First-principles data

4H-SnS2, two-dimensional crystal, 4L | HSE06@PBE (remark: doubtful) | electron affinity 5.13 eV [lab value: SnS2 (P-3m1): electron affinity = 4.16 eV (single crystal, 300 K, slight surface contamination, possible band bending, XPS and IPES)]
ZnTe (F-43m) | PET-MAD-S 1.6 (machine-learned potential) | volume 28.5 Å³ per atom [lab value: volume = 28.08 Å³/atom (diffraction)]